First-principles data

[r2SCAN+D3(BJ)] In5GaSe6 [P3m1], Al substituting for In (site 2 of 5), 1 in 20: a-axis length = 3.964 Å, unit-cell parameter c = 25.11 Å, ⟨d_NN⟩ (dopant site, 4-fold coordination) = 2.502 Å, relative change in mean atomic volume = -0.703 %
[DFT (r2SCAN)] In4NAs3 [P21], substitutional tin impurity at the indium site (SnIn) (site 2 of 4), 1-in-16 replacement: a-axis length = 7.149 Å, b-axis length = 7.148 Å, unit-cell parameter c = 7.137 Å, ⟨d_NN⟩ (dopant site, 2-fold coordination) = 2.433 Å, relative change in mean atomic volume = 0.325 %
[DFT (r2SCAN)] Fe3Pt4Ni2 [C2/m]: a-axis length = 8.295 Å, b-axis length = 3.831 Å, unit-cell parameter c = 7.952 Å, volumetric mass density = 14.67 g/cm3, mean distance to the closest neighbouring atom = 2.587 Å, β angle of the conventional unit cell = 107.4 °
[DFT (r2SCAN)] Zr5Si2As [Fmmm]: a-axis length = 9.850 Å, b-axis length = 9.857 Å, unit-cell parameter c = 12.61 Å
[DFT (r2SCAN)] NiZnGa [P42/mmc], substitutional iron impurity at the nickel site (FeNi), Fe doping level: 12.5%: a-axis length = 4.132 Å, unit-cell parameter c = 5.177 Å, ⟨d_NN⟩ (dopant site, 10-fold coordination) = 2.458 Å, relative change in mean atomic volume = 0.029 %
[DFT (r2SCAN)] ordered Cs0.5Rb0.5ZnP [P-3m1], substitutional potassium impurity at the cesium site (KCs), 1-in-4 replacement: a-axis length = 4.086 Å, unit-cell parameter c = 11.13 Å, ⟨d_NN⟩ (dopant site, 18-fold coordination) = 3.822 Å, relative change in mean atomic volume = -1.415 %
[DFT (r2SCAN)] Y6Pt13Ga4 [Im-3m], Ir substituting for Pt (6-fold site), 1 in 26: a-axis length = 9.489 Å, ⟨d_NN⟩ (dopant site, 6-fold coordination) = 2.815 Å, relative change in mean atomic volume = -0.245 %
[DFT (r2SCAN)] cubic antiperovskite Ba3SnO, substitutional tellurium impurity at the tin site (TeSn), 1-in-7 replacement: a-axis length = 5.456 Å, ⟨d_NN⟩ (dopant site, 12-fold coordination) = 3.915 Å, relative change in mean atomic volume = -0.717 %
[DFT (PBEsol)] FeNiAu2 [P4mm]: a-axis length = 2.771 Å, unit-cell parameter c = 7.316 Å
[hybrid DFT (HSE06)] YAgS2 [P2/m]: a-axis length = 6.706 Å, b-axis length = 4.028 Å, unit-cell parameter c = 6.964 Å, volumetric mass density = 4.608 g/cm3, mean distance to the closest neighbouring atom = 2.578 Å, β angle of the conventional unit cell = 91.58 °
[DFT (r2SCAN)] ordered Mg0.25Cd0.25Zn0.5S [I-42m], substitutional aluminum impurity at the zinc site (AlZn), 1-in-8 replacement: a-axis length = 5.583 Å, unit-cell parameter c = 11.26 Å, ⟨d_NN⟩ (dopant site, 4-fold coordination) = 2.296 Å, relative change in mean atomic volume = 1.204 %
[DFT (PBEsol)] DyCo2Si2 [I4/mmm]: a-axis length = 3.828 Å, unit-cell parameter c = 9.639 Å [experimental value: a = 3.885, c = 9.748 Å (diffraction)]
[DFT (r2SCAN)] WCr4Ga [F-43m], substitutional molybdenum impurity at the chromium site (MoCr), 1-in-16 replacement: a-axis length = 6.755 Å, ⟨d_NN⟩ (dopant site, 6-fold coordination) = 2.443 Å, relative change in mean atomic volume = 1.797 %
[DFT (r2SCAN)] ordered W0.25Mo0.75Ru3 [P-6m2]: a-axis length = 5.462 Å, unit-cell parameter c = 8.662 Å
[DFT (PBEsol)] Zr3Mn8Al [P3m1], substitutional tantalum impurity at the zirconium site (TaZr) (next to 12 Mn and 4 Zr), 1-in-9 replacement: a-axis length = 4.789 Å, unit-cell parameter c = 7.943 Å, ⟨d_NN⟩ (dopant site, 16-fold coordination) = 2.846 Å, relative change in mean atomic volume = -0.724 %
[DFT (r2SCAN)] Pb3CdSeTe3 [Amm2]: a-axis length = 4.438 Å, b-axis length = 8.904 Å, unit-cell parameter c = 13.06 Å
[DFT (r2SCAN)] Ca2PdCuP2 [P-6m2], substitutional silver impurity at the palladium site (AgPd), 1-in-4 replacement: a-axis length = 4.067 Å, unit-cell parameter c = 8.088 Å, ⟨d_NN⟩ (dopant site, 3-fold coordination) = 2.410 Å, relative change in mean atomic volume = 0.655 %
[DFT (PBEsol)] Ca2In4O7N [P1], intermediate pair: a-axis length = 5.594 Å, b-axis length = 6.434 Å, unit-cell parameter c = 10.82 Å, shortest N···N pair distance d_min = 3.217 Å
[r2SCAN+D3(BJ)] stibnite Sb2S3, substitutional boron impurity at the antimony site (BSb) (3-fold site), 1-in-24 replacement: a-axis length = 11.45 Å, b-axis length = 3.814 Å, unit-cell parameter c = 11.21 Å, ⟨d_NN⟩ (dopant site, 3-fold coordination) = 1.829 Å, relative change in mean atomic volume = -0.464 %
[hybrid DFT (HSE06)] Sr4TiCoO8 [Cmmm], substitutional arsenic impurity at the oxygen site (AsO) (next to 1 Co), 1-in-16 replacement: a-axis length = 5.568 Å, b-axis length = 12.79 Å, unit-cell parameter c = 5.566 Å, average distance from the dopant atom to the nearest neighboring atom = 1.804 Å, relative change in mean atomic volume = 9.537 %
[DFT (r2SCAN)] InPS2Se2 [P1], substitutional gallium impurity at the indium site (GaIn), 1-in-6 replacement: a-axis length = 5.786 Å, b-axis length = 5.974 Å, unit-cell parameter c = 6.212 Å, ⟨d_NN⟩ (dopant site, 4-fold coordination) = 2.377 Å, relative change in mean atomic volume = -1.247 %
[DFT (r2SCAN)] AgCu2PS4 [Pmn21], substitutional carbon impurity at the phosphorus site (CP), C doping level: 25%: a-axis length = 7.551 Å, b-axis length = 6.191 Å, unit-cell parameter c = 6.142 Å, ⟨d_NN⟩ (dopant site, 4-fold coordination) = 1.863 Å, relative change in mean atomic volume = -2.815 %
[DFT (r2SCAN)] ZrCu2Zn [Fm-3m]: a-axis length = 6.161 Å, volumetric mass density = 8.059 g/cm3, mean distance to the closest neighbouring atom = 2.668 Å, shortest interatomic contact = 2.668 Å [experimental value: a = 6.18 Å (diffraction)]
[DFT (r2SCAN)] hexagonal VB2: a-axis length = 2.988 Å, unit-cell parameter c = 3.016 Å, volumetric mass density = 5.168 g/cm3, mean distance to the closest neighbouring atom = 1.914 Å, average distance d_avg from V to the 12 nearest atoms = 2.291 Å [experimental value: a = 3, c = 3.1 Å (hexagonal), density = 5.05 g/cm³]